DFT results

## calcium copper oxide (CaCu2O4) in I41/a
DFT-r2SCAN results
ε∞ (r2SCAN): 8.11

## ThAu2In in Fm-3m
r²SCAN+rVV10 results
calculated E_gap: 0.00 eV

## Mo1 O5 P1 in Cc
r²SCAN+U results
modulus of elasticity in shear: 45 GPa
Young's modulus (Y): 111 GPa

## scandium hafnium nitride (ScHf6N8) in Fm-3m, point defect B_i
DFT-r2SCAN results
binding energy Eb of one inserted B atom: -1.42 eV
lattice volume expansion due to a single boron interstitial: 3.1 Å^3
change in total magnetic moment of the cell on adding one B atom: 0.00 Bohr magnetons

## intermetallic CoNiAl2(102) in P4/mmm
DFT-r2SCAN results
surface formation energy: 2.07 J m⁻²

## sodium strontium oxide (Na2SrO2) in P-3m1
r²SCAN+rVV10 results
formation enthalpy: -2.03 eV/atom

## intermetallic HfTi2Al4 in I4/mmm
DFT-r2SCAN results
bulk modulus: 120 GPa

## intermetallic ScAu2In(110) in Fm-3m
r²SCAN+rVV10 results
surface formation energy: 1.31 J m⁻²

## strontium gallium oxide (Sr3Ga4O9) in P-1
DFT-HSE06 results
calculated smallest direct band-gap energy Eg,dir: 4.73 eV
density: 4.67 g cm⁻³
energy relative to the most stable decomposition products: -15 meV/atom

## titanium zinc nitride (Ti3ZnN) in Cmcm, point defect H_i
DFT-r2SCAN results
binding energy Eb of one inserted H atom: 0.61 eV
lattice volume expansion due to a single hydrogen interstitial: 1.1 Å^3
change in total magnetic moment of the cell on adding one H atom: 0.00 Bohr magnetons

## GdHO in F-43m
DFT-r2SCAN results
formation enthalpy: -2.41 eV/atom

## MgSnO3 in R3c
r²SCAN+rVV10 results
electron DOS mass: 0.32 m0
hole density-of-states effective mass: 9.28 m0
minimum interband spacing to the next-higher band over near-edge electron states: 3.81 eV
m*e along the lightest axis: 0.32 m0
largest principal value of the conduction-band effective mass tensor: 0.34 m0
splitting between the spin-up and spin-down conduction band minima: 0.00 eV

## C1 F1 O3 Rb1 Sr1 in P-6m2
DFT-r2SCAN results
cell volume per atom: 16.6 A^3/atom
expt.: volume 16.65 Å³/atom (293 K, diffraction)

## F40 Mg7 Pb1 Sb8 in P1
DFT-HSE06 results
calculated E_gap: 5.59 eV

## strontium nickel rhodium oxide (Sr3NiRhO6) in R-3c
DFT-r2SCAN results
formation enthalpy: -2.17 eV/atom

## Zn8HfTi7N16 in P1
r²SCANh results
calculated E_gap: 3.47 eV

## ordered Cd0.2Zn0.8Se in I-4m2
DD-RSH-CAM with spin-orbit coupling results
calculated E_gap: 2.56 eV
expt.: Cd0.2Zn0.8Se (alloy, zincblende, F-43m): band gap 2.37 eV (film, 300 K, spectroscopic ellipsometry)

## Pd5B in P21/c, (11-1) surface
RPBE results
surface formation energy: 1.16 J m⁻²

## Gd3 O36 Sb1 Ta12 in Cm
DFT-r2SCAN results
formation enthalpy: -3.15 eV/atom

## mercury thallium oxide (HgTl2O) in R3m
vdW-DF-cx results
magnetic moment per atom: 0.00 μB/atom

## ordered Ba1.5Ca0.5Ge in Ibam
r²SCAN+rVV10 results
cell volume per atom: 36.9 A^3/atom

## chalcopyrite AgAlSe2(101)
r²SCAN+rVV10 results
EA (semi-local DFT): 4.15 eV
VBM depth below vacuum (semi-local functional): 5.93 eV

## Mg4HgS5 in R3m
a calculation of effective masses (r²SCAN on HSE06's structure, without spin-orbit coupling) results
remark: or more
mh* along the heaviest direction: 50 m0

## Ag1 As1 S2 in R-3
DFT-r2SCAN results
ε∞ (r2SCAN): 8.31